DFT results

Pt1 S4 Sn1, isolated sheet / WC / calculated band gap: 1.20 eV
O4 V1 W1 [Pmn2_1] / rSCAN / density of states within about 0.4 eV of the Fermi level: 0.335 states/eV per atom / spin polarisation near the Fermi level: 46.52 % / largest spin moment on one atom: 1.649 μB
Mo4Se7Te [Pm], +3% biaxial strain in the (001) plane / LDA / hole mass (harmonic mean over directions): 0.793 m_e
Cu2 In2 O5 [P6_3/mmc] / MACE-MPA-0 (machine-learned potential) / shear modulus (Hill average): 25.44 GPa / Young's modulus (Hill average): 71.46 GPa / elastic constant C11: 187.5 GPa / elastic constant C12: 148.0 GPa / elastic constant C13: 93.45 GPa / elastic constant C33: 132.9 GPa
GaAlAsSb [Pmm2] / HSE06@PBE (remark: doubtful: the step to a band edge, which was taken from another method's bands, may not hold here) / calculated band gap: 0.70 eV
ordered Mg0.4Zn0.6O [Imm2], biaxially strained by +1% in the (001) plane, cell otherwise fixed / rigid-ion Morse (force field) / energy relative to the unstrained cell: 2.058 meV/atom / mean in-plane stress, positive in tension: 2.719 GPa
ordered Cd0.75Zn0.25Se0.5Te0.5 [Cm], [001] axis strained uniaxially by -3% / PET-OMat-S+D3(BJ) (machine-learned potential) / energy relative to the unstrained cell: 3.571 meV/atom / uniaxial stress, positive in tension: -1.231 GPa
Na1 Pd1 Si2 [Cmcm] / optB88-vdW / calculated band gap: 0.00 eV
As2 Mn1 O6 [P-31m], uniaxial strain ∥ [11-20]: -2.4%, transverse dimensions constant / PBE / largest spin moment on one atom: 4.511 μB / energy relative to the unstrained cell: 6.849 meV/atom / uniaxial stress, positive in tension: -8.029 GPa
Si / LDA / volume: 19.6 Å³/atom [experiment: volume = 20.02 Å³/atom (298 K, diffraction)]
LaIn2Sn [P4/mmm] / r²SCAN (remark: doubtful) / mean Fermi velocity: 6.104 10⁵ m/s
Hf1 Nb1 O8 V2 [P2/m] / LDA / spin polarisation near the Fermi level: 81.41 % / largest spin moment on one atom: 1.266 μB